Ba2MnVO6 [Pmm2] by LDA => net magnetic moment 0.34 μB/atom
MgCd2ZnS4 [P3m1], +1.6% uniaxial deformation along [11-20] by HSE06@PBE => computed smallest direct gap 2.377 eV
YTeCl [P63mc] by PBE+D3(BJ) => volume 30.3 Å³/atom
CsRb [P4/mmm], -3.6% isotropic strain within the (001) plane by SCAN (remark: doubtful: it relaxed to a cell whose proportions differ from the given one's by over 8%) => computed band gap 0.00 eV
AlYO3 [P3m1], external pressure of 6 GPa by vdW-DF-cx => computed band gap 3.23 eV
Zr4GeBi7 [Pm] by r2SCAN => formation energy -0.35 eV/atom
TiO2-II [Pbcn], +2% uniaxial deformation along [010] by GFN1-xTB (tight binding) => volume 9.2 Å³/atom; vs experimental value: unstrained TiO2 (P42/mnm): volume 10.41 Å³/atom (diffraction)
MnFePtNi [Pmmm], +3% uniaxial deformation along [001] by LDA => density of states within about 0.4 eV of the Fermi level 0.975 states/eV per atom, largest spin moment on one atom 3.056 μB
NaInCl4 [R-3m] by PBE => volume 25.0 Å³/atom
rock-salt HfN [Fm-3m] by MACE-MPA-0 (machine-learned potential) => longitudinal speed of sound in a polycrystal 5.758 km/s, transverse speed of sound in a polycrystal 3.061 km/s, elastic Debye temperature 449.2 K; vs experimental value: Debye temperature 291 K (NaCl type, 298 K, diffraction, X-ray Debye-Waller factors)
FeNiB [Ima2], external pressure of 8 GPa by PBEsol => longest distance from B to its first shell of neighbours 2.127 Å, change in volume -2.869 %
SiGe [P3m1] by PW91 => formation energy 0.03 eV/atom
Sc6AlInN8 [P2/m], -1% uniaxial deformation along [010] by PBE => energy relative to the unstrained cell 1.335 meV/atom, uniaxial stress, positive in tension -3.613 GPa
BeCdSSe [R3m] by GLLB-SC => mean electron effective mass 0.22 m_e
Zr8CN7 [C2/m], +1.2% uniaxial deformation along [100] by optB88-vdW => density of states within about 0.4 eV of the Fermi level 0.309 states/eV per atom
BiIn3Se2Te4, nanosheet by PBE => mean distance to the nearest neighbour 2.846 Å, height between the outermost atoms 7.248 Å, lattice constant a 4.253 Å, lattice constant b 7.466 Å, mean distance from the In site to its 6 nearest neighbours 3.011 Å